DFT results

According to evGW0 from r²SCAN, triclinic CaGe$_{2}$O$_{5}$ has a minimum direct band gap (evGW0) of 5.83 eV. At the evGW0 from r²SCAN level, monoclinic In$_{6}$Se$_{7}$ (P2$_{1}$/m) shows a minimum direct band gap (evGW0) of 0.67 eV. In the lab, it shows a smallest direct gap of 0.81 eV (20 K, microthermoreflectance). According to evGW0 from r²SCAN, AgMg2GaTe4 (I-42m) has a minimum direct band gap (evGW0) of 2.66 eV. At the evGW0 from r²SCAN level, cubic Ge$_{2}$O$_{7}$Sc$_{2}$ (Fd$\bar{3}$m) shows a minimum direct band gap (evGW0) of 7.06 eV. At the evGW0 from r²SCAN level, tetragonal Cd$_{5}$OS$_{4}$ (I$\bar{4}$m2) shows a minimum direct band gap (evGW0) of 2.07 eV. According to evGW0 from r²SCAN, CuPt-ordered AlAs$_{2}$Ga (R3m) has a minimum direct band gap (evGW0) of 2.01 eV. According to evGW0 from r²SCAN, hexagonal BaOTeZn (P6$_{3}$mc) has a minimum direct band gap (evGW0) of 3.59 eV. According to evGW0 from r²SCAN, tetragonal CaO$_{2}$ (I4/mmm) has a minimum direct band gap (evGW0) of 7.03 eV. At the evGW0 from r²SCAN level, rhombohedral Al$_{2}$CS (R$\bar{3}$m) shows a minimum direct band gap (evGW0) of 4.74 eV. According to evGW0 from r²SCAN, 4H-CSi has a minimum direct band gap (evGW0) of 4.80 eV. In experiments on CSi (3C, F-43m), the smallest direct gap is 5.8 eV (X5v-X1c critical point transition, assigned with band calculation, reflectivity). At the evGW0 from r²SCAN level, zincblende AsGa (F$\bar{4}$3m) shows a minimum direct band gap (evGW0) of 1.56 eV. In experiments on AsGa (F-43m), the band gap is 1.43 eV (sphalerite, at Γ). According to evGW0 from r²SCAN, tetragonal Al$_{2}$GeTe (I$\bar{4}$2d) has a minimum direct band gap (evGW0) of 1.93 eV. At the evGW0 from r²SCAN level, Si3As4 (P-43m) shows a minimum direct band gap (evGW0) of 1.20 eV. At the evGW0 from r²SCAN level, forsterite (Mg2SiO4) (Pnma) shows a minimum direct band gap (evGW0) of 8.75 eV. Measurements on Mg2SiO4 (Pnma) find a band gap of 8.7 eV (forsterite, 300 K, normal-incidence specular reflectance). At the evGW0 from r²SCAN level, tetragonal GeIn$_{2}$S (I$\bar{4}$2d) shows a minimum direct band gap (evGW0) of 0.58 eV. At the evGW0 from r²SCAN level, Mg2In2S5 (P-3m1) shows a minimum direct band gap (evGW0) of 2.89 eV.